Al4 As4 Ga1 P1 [Cm] | PET-OMAD-S (machine-learned potential) | volume: 22.3 Å³ per atom
Al1 Cu2 Fe1 O4 [P-3m1] | rigid-ion Morse (force field) | volume: 10.4 Å³ per atom
Ge4 Mo1 Ru1 [P21/m] | r2SCAN meta-GGA | volume: 15.5 Å³ per atom
Cu2 Ga1 Zr1 [P63/mmc] | PET-OMat-S (machine-learned potential) | volume: 15.5 Å³ per atom
O16 Sn1 Ti3 Zr4 [Pmm2] | rigid-ion Morse (force field) | volume: 11.9 Å³ per atom
Fe1 K1 O4 Rb1 Tl1 [I-4] | PBEsol+U (remark: not the ground state) | volume: 18.0 Å³ per atom
Cd1 Mg1 Se3 Zn1 [P63mc] | MACE-MPA-0 (machine-learned potential) | volume: 27.1 Å³ per atom
Cd1 Cu4 Hg1 Sn2 Te8 [Amm2] | PET-MAD-S 1.6+D3(BJ) (machine-learned potential) | volume: 29.8 Å³ per atom
alpha-VIr | BEEF-vdW | volume: 13.9 Å³ per atom; vs measured: volume 13.67 Å³/atom (diffraction)
rhombohedral perovskite LaGaO3 | DFT (PBEsol) | volume: 11.7 Å³ per atom; vs measured: volume 11.91 Å³/atom (diffraction)
Ag1 Au10 Ir1 [P-1] | r2SCAN meta-GGA | volume: 17.2 Å³ per atom
Ga1 Te1 [R-3m] | rVV10 (remark: doubtful: it relaxed to a cell whose proportions differ from the given one's by over 8%) | volume: 31.6 Å³ per atom; vs measured: Ga1 Te1 (C2/m): volume 29.94 Å³/atom (diffraction)
MgCN2 [I-42d] | HSE06 hybrid DFT | volume: 14.1 Å³ per atom
H8 Np1 Y3 [Pm-3m] | DFT-LDA (remark: not the ground state) | volume: 11.2 Å³ per atom
layered LiNbO2 | DFT (PBEsol) | volume: 9.4 Å³ per atom; vs measured: volume 9.66 Å³/atom (diffraction)
Ag1 Bi1 Cu1 O3 [Pc] | DFT (PBEsol) | volume: 14.0 Å³ per atom